Calculated properties

YCuS2 (P212121), N substituting for S (site 1 of 2), 1 in 16 by HSE06 hybrid DFT (remark: doubtful: it includes the strain energy of another functional's geometry) => ΔE$_{sub}$ 3.20 eV
CdZn$_{4}$S$_{2}$Se$_{3}$(11$\bar{2}$0) (R3m), t$_{film}$ = 7.9 Å by r2SCAN meta-GGA => ionization potential 6.11 eV
Y5PtZn4 (P4/mmm), (110) surface, 10.0 Å film by DFT (PBEsol) => surface energy γ 1.19 J m-2
Mn$_{2}$TiSe$_{4}$(010) (Cm), t$_{film}$ = 3.5 Å by HSE06 hybrid DFT => magnetic moment per atom 1.43 μB/atom
CuCNS (P6$_{3}$mc) by r2SCANh => calculated widest DOS gap near the Fermi level E$_{F}$ 2.952 eV, calculated energy of the lowest unoccupied state relative to the highest occupied state 2.952 eV; vs experiment: band gap 3.6 eV
In$_{3}$B$_{2}$PAs$_{4}$(100) (Imm2), t$_{film}$ = 3.8 Å by HSE06 hybrid DFT => ionization potential 4.55 eV
MgTi4InN2 (P-6m2), (11-20) surface, 7.6 Å film by DFT-LDA => calculated band-gap energy 0.00 eV
Zr$_{2}$MoCu(110) (P4/mmm), t$_{film}$ = 7.1 Å by r2SCAN meta-GGA => calculated band-gap energy 0.00 eV
Co$_{3}$PtPd(11$\bar{2}$0) (R3m), t$_{film}$ = 9.2 Å by DFT-LDA => magnetic moment per atom 1.19 μB/atom
α-PbO (P4/nmm), Ag substituting for Pb, 12.5% Ag by PBEsol+SOC => calculated widest DOS gap near the Fermi level E$_{F}$ 0.648 eV, calculated energy of the lowest unoccupied state relative to the highest occupied state 0.139 eV; vs experiment: undoped PbO (litharge (α, tetragonal), P4/nmm): band gap 1.9 eV
Fe$_{2}$CuAl$_{3}$, (110)-oriented film, approx. thickness 8 Å, Ag instead of the outermost Cu by HSE06 hybrid DFT => calculated band-gap energy 0.00 eV
Tl$_{2}$HfBr$_{2}$I$_{4}$ (C2/m) by DFT (PBEsol) => volume per atom 35.9 Å^3/atom
GeSbTe$_{3}$ (C2/m) by PET-OMat-S (machine-learned potential) => volume per atom 31.1 Å^3/atom
Ti$_{4}$VN$_{4}$(001) (I4/m), t$_{film}$ = 6.3 Å by vdW-DF-C09 (remark: doubtful: it includes the strain energy of another functional's geometry) => surface energy γ 2.12 J m-2
Hf2Ti2BiSb (I4mm), (100) surface, 4.0 Å film by DFT (PBEsol) => density of states within about 0.2 eV of the Fermi energy 1.304 states/eV per atom
Ga$_{2}$Al$_{3}$P$_{5}$ (C2), Si incorporated on the Al sublattice (Si$_{Al}$) (site 2 of 2), site fraction 1/9 by mBEEF => calculated widest DOS gap near the Fermi level E$_{F}$ 2.040 eV, calculated energy of the lowest unoccupied state relative to the highest occupied state 0.000 eV